How well do first-principles methods describe Sc(NH3)2Br3 (P-1)?

Volume: expt.: 15.60 Å³/atom (293 K, diffraction) | calculated: r2SCAN+rVV10 15.02 Å³/atom